Within HSE06, tetragonal CsKAg4Te2Se [#129] is found to have a theoretical E_g^dir of 1.04 eV and a theoretical band gap in the presence of spin-orbit coupling of 0.82 eV.
Ba2CrMn2P2O2 [I-4m2] was studied in r²SCAN, where its maximum atomic magnetic moment μ_max equals 3.78 Bohr magnetons, its saturation magnetization equals 0.37 T, its magnitude of the spin polarisation P at the Fermi energy equals 61 % and its energy of the lowest non-ferromagnetic order relative to the ferromagnetic state equals -323 meV per magnetic atom.
orthorhombic Mn2VS4 [#62] was studied in r²SCAN+rVV10, where its formation energy from the elements equals -1.0 eV per atom.
Within r²SCAN, orthorhombic FeNbTe2 [#53] (remark: the magnetic order is undecided) is found to have a magnetic moment of 0.0 μB/atom.
tetragonal HfCuAg2 [#75] was studied in r²SCAN (remark: the magnetic order is undecided), where its magnetic moment equals 0.0 μB/atom.
orthorhombic Ni3InP5 [#19] was studied in r²SCAN+rVV10, where its magnetic moment equals 0.0 μB/atom.
MnSiN2 [Pna21] was studied in HSE06, where its theoretical bandgap equals 3.9 eV. Experiment gives MnSiN2 (Pna21) a band gap of 3.5 eV (powder, diffuse reflectance).
monoclinic Sr2BiFeO6 [#14] was studied in r²SCAN+U, where its signed distance to the hull of all other phases (positive above) equals -16 meV atom⁻¹.
Al2RhSe5 [Pbam] was studied in r²SCAN+rVV10, where its magnetic moment equals 0.0 μB/atom.
Within r²SCAN, monoclinic MgB10H8 [#15] is found to have a magnetic moment of 0.0 μB/atom.
orthorhombic LiTl2CuSiTe4 [#46] was studied in r²SCAN+rVV10, where its formation energy from the elements equals -0.4 eV per atom.
orthorhombic Y2ZnNiSe5 [#36] was studied in r²SCAN+rVV10, where its calculated density equals 6.03 g/cm³, its signed distance to the hull of all other phases (positive above) equals 97 meV atom⁻¹ and its cohesive energy (E_coh) equals 4.58 eV per atom.
triclinic Zn2SnO3(CO3) [#1] was studied in r²SCAN+rVV10, where its calculated density equals 5.64 g/cm³, its signed distance to the hull of all other phases (positive above) equals 69 meV atom⁻¹ and its cohesive energy (E_coh) equals 4.83 eV per atom.
tetragonal ZrIr2Pt [#123] (reaction: uptake_N2) was studied in the RPA on a reaction (on r²SCAN's orbitals, with some energies from r²SCAN) (remark: from its rivals), where its −ΔE_RPA for N2 uptake equals 1.03 eV per molecule.
Within r²SCAN, PtAu2MoO6 [C2/c] is found to have a magnetic moment of 0.0 μB/atom.
Within r²SCAN+U, Fe4Hf3O12 [R3m] is found to have a magnetic moment of 0.0 μB/atom.
cubic MnBe2 [#227] was studied in r²SCAN, where its calculated density equals 4.32 g/cm³, its signed distance to the hull of all other phases (positive above) equals -119 meV atom⁻¹, its cohesive energy (E_coh) equals 3.85 eV per atom and its density of states at the Fermi energy equals 0.19 per eV per atom. Experimentally, MnBe2 (P63/mmc) has a density of 4.494 g/cm³ (X-ray density).
Within r²SCAN+U, Al4Mo6O15 [R-3c] is found to have a formation energy from the elements of -2.5 eV per atom.
monoclinic Sr2ZrSe4 [#13] was studied in r²SCAN, where its atomic volume equals 29 Å³ per atom.
tetragonal NdInVN3 [#123] was studied in r²SCAN, where its atomic volume equals 14 Å³ per atom.
Hf2GeO2 [Amm2] was studied in a learned potential, on a structure that the potential relaxed and DFT didn't, where its mean atomic volume of the structure optimised with a machine-learned potential and not with DFT equals 13.89 Å³ per atom, its ΔE_f with both energy and relaxation from an ML potential instead of DFT equals -2.447 eV per atom and its ML-potential decomposition energy (negative if stable, structure relaxed by the potential and not by DFT) equals 191 meV atom⁻¹.
Within r²SCAN, rhombohedral Fe7Co8Sn [#166] is found to have a calculated density of 8.54 g/cm³, a signed distance to the hull of all other phases (positive above) of 27 meV atom⁻¹, a cohesive energy (E_coh) of 4.77 eV per atom and a density of states at the Fermi energy of 0.25 per eV per atom.
Within r²SCAN, the (010) facet of monoclinic Sr2O(O3) [#8] is found to have a surface formation energy of 0.8 J/m².
orthorhombic GeB2Se5 [#63] was studied in r²SCAN+rVV10, where its magnetic moment equals 0.0 μB/atom.